Calculations on BaV2O6·H2O (P212121) with vdW-DF-cx, Reuss's bound, as under hydrostatic pressure yield a bulk modulus K of 31 GPa.
Calculations on galena (PbS) with vdW-DF3-opt2 yield a bulk modulus K of 58 GPa. As measured, it has a bulk modulus of 58.6 GPa (galena, 298 K, adiabatic, from single-crystal constants).
Calculations on ilmenite FeTiO3 (R-3) with LDA, under hydrostatic pressure yield a bulk modulus K of 223 GPa. Measurements on it find a bulk modulus of 170 GPa (ilmenite, 298 K).
With BLYP, we obtain for hexagonal Bi2Ge3O9 (#176) a bulk modulus K of 31 GPa.
Calculations on diopside (MgCaSi2O6) (#15) with revPBE, Reuss's bound, as under hydrostatic pressure yield a bulk modulus K of 82 GPa. When MgCaSi2O6 (C2/c) is measured, the bulk modulus is 113 GPa (diopside, single crystal, isothermal, static compression).
Calculations on cubic BaF2 (Fm-3m) with revPBE+D3 yield a bulk modulus K of 51 GPa. In experiments on BaF2 (Fm-3m), the bulk modulus is 57 GPa (cubic, polycrystal, 293 K).
Calculations on delta3-MoN with optB86b-vdW yield a bulk modulus K of 351 GPa. As measured, it has a bulk modulus of 345 GPa (powder, synchrotron X-ray diffraction in a diamond anvil cell).
With rVV10, we obtain for rock-salt CaO (#225) a bulk modulus K of 112 GPa. In experiments on it, the bulk modulus is 112 GPa (298 K, isothermal).